DFT results

compound	symmetry	theory	result	observed
Sr<sub>2</sub>TiVO<sub>6</sub>	P4/mmm, no. 123	r2SCAN	mean atomic volume 12 Å3/atom	-
TcO(SO<sub>4</sub>)	Cmc2<sub>1</sub>, no. 36	r2SCAN	density 3.69 g/cc; energy above the lowest-energy combination of other phases -51 meV atom⁻¹; cohesion energy 4.79 eV/atom	-
ScPd<sub>2</sub>	I4/mmm, no. 139	r2SCAN	total magnetic moment per atom 0.0 Bohr magnetons per atom	-
BaYCuFeO5	P4mm	r²SCAN+U	site magnetic moment (max.) 3.71 Bohr magnetons; magnetisation μ<sub>0M</sub> 0.00 T; ferromagnetic stabilization energy relative to the lowest competing magnetic order -122 meV per magnetic atom	-
MnVCl6	Fdd2	PBE	mean atomic volume 26 Å3/atom	-
CaBi2Te4	Pnma	r²SCAN+rVV10	density 6.66 g/cc; energy above the lowest-energy combination of other phases 78 meV atom⁻¹; cohesion energy 3.14 eV/atom	-
TiCoP	Pnma, no. 62	PBE	computed E<sub>g</sub> 0.0 eV	-
TaOF<sub>3</sub>	I4/m, no. 87	r²SCAN+rVV10	mean atomic volume 13 Å3/atom	-
BaHgSe2	Pmc21	HSE06	computed E<sub>g</sub>^dir 1.62 eV	band gap = 1.56 eV (optical diffuse reflectance spectroscopy)
VSe	P6<sub>3</sub>/mmc, no. 194	r2SCAN	density 5.86 g/cc; cohesion energy 4.66 eV/atom	-
La<sub>4</sub>Au<sub>3</sub>Zn<sub>4</sub>Si<sub>3</sub>	Amm2, no. 38	r2SCAN	total magnetic moment per atom 0.0 Bohr magnetons per atom	-
LiNiAlSi	F-43m, no. 216	PBE	mean atomic volume 12 Å3/atom	-
BaCaThO<sub>4</sub>	Pmc2<sub>1</sub>, no. 26	HSE06	computed E<sub>g</sub>^dir 4.91 eV	-
RbCaSb	P-6m2, no. 187	r²SCAN+rVV10	density 3.10 g/cc; cohesion energy 2.67 eV/atom	-
UBe<sub>2</sub>Ge<sub>2</sub>	I4/mmm, no. 139	PBE	density 8.61 g/cc; energy above the lowest-energy combination of other phases 122 meV atom⁻¹; cohesion energy 4.33 eV/atom; density of states at the Fermi level 1.20 per eV per atom	-
CsAlPoTe	I2<sub>1</sub>2<sub>1</sub>2<sub>1</sub>, no. 24	HSEsol	total magnetic moment per atom 0.0 Bohr magnetons per atom	-